## CuPtF6 (space group #148)
DFT-PBEsol results
elastic constant C13: 36.47 GPa
elastic constant C33: 88.89 GPa
elastic constant C44: 14.98 GPa
largest spin moment on one atom: 0.660 μB
Poisson's ratio (Hill average): 0.324
longitudinal speed of sound in a polycrystal: 3.023 km/s

## ZnCu2Cl4 (space group I-42m), at 16 GPa
DFT (LDA) results
volume: 15.6 Å³/atom

## Rb2CaMgF6 (space group #225), at 3 GPa
DFT-HSE06 results
calculated band gap: 9.41 eV

## RbBaSrTlI6 (space group R3)
DFT-PBEsol results
elastic Debye temperature: 79.87 K

## LuScAu2O6 (space group #10), +1.5% biaxial strain in the (100) plane
mBEEF results
volume: 13.8 Å³/atom

## Ag2Cu3 (space group #166)
EAM (force field) results
bulk modulus: 112 GPa

## CuZrSe2 (space group #164)
HISS results
density of states within about 0.2 eV of the Fermi level: 0.320 states/eV per atom
mean Fermi velocity: 6.685 10⁵ m/s

## IrRh3In4 (space group Im-3m)
r2SCAN+SOC results
formation energy: -0.42 eV/atom

## LiMgHgSb (space group #216)
PET-OMat-S (machine-learned potential) results
formation energy: -0.38 eV/atom

## TaRh (space group #51), on the lattice of MoRh
DFT-HSE06 results
remark: doubtful: differences from other cells or methods may come from unequal k-meshes, smearings or other settings
lowest optical phonon at the zone centre (negative if imaginary): 15.24 cm⁻¹

## Ta2PtPd (space group #65)
BLYP results
lowest optical phonon at the zone centre (negative if imaginary): 48.75 cm⁻¹

## HgGaF4 (space group #2)
HSE06+D3(BJ) results
volume: 14.5 Å³/atom

## copper silver sulfide (space group #63)
N12 results
formation energy: -0.07 eV/atom

## LaBrI2 (space group Cmcm), +3% biaxial strain in the (010) plane
r2SCAN+D3(BJ) results
energy relative to the unstrained cell: 13.20 meV/atom
mean in-plane stress, positive in tension: 1.796 GPa

## wurtzite GaN (space group P63mc), +2.25% shear strain between [11-20] and [1-100]
DFT-r2SCAN results
remark: without LO-TO splitting
highest zone-center phonon: 697 cm-1
lab value: unstrained GaN (P63mc): highest zone-centre phonon = 692 cm⁻¹ (300 K, inelastic x-ray scattering)

## Sn3Ge4C (space group P3m1), +2% uniaxial strain along [0001]
DFT-r2SCAN results
remark: without LO-TO splitting
highest zone-center phonon: 552 cm-1

## disodium disulfide (space group #187)
DFT-HSE06 results
calculated band gap: 1.94 eV

## orthorhombic platinum monogermanide, +3% biaxial strain in the (001) plane
r2SCAN+D3(BJ)-ATM results
volume: 16.7 Å³/atom
lab value: unstrained PtGe (Pnma): volume = 16.08 Å³/atom (diffraction)

## niobium gallium carbide MAX phase, +1.5% biaxial strain in the (0001) plane
DFT-HSE06 results
calculated band gap: 0.00 eV

## Li2TlAlSe4 (space group I-4)
vdW-DF-C09 results
volume: 25.2 Å³/atom

## Y2SbTe (space group #160)
DFT-r2SCAN results
formation energy: -1.47 eV/atom

## SnSiGe2 (space group Pm)
r2SCAN+rVV10 results
calculated band gap: 0.00 eV

## Al6AsSb5 (space group #25)
DFT-r2SCAN results
formation energy: -0.31 eV/atom

## LaAu2Cd2 (space group Fmmm)
r2SCAN+D3(BJ)-ATM results
density of states within about 0.4 eV of the Fermi level: 0.491 states/eV per atom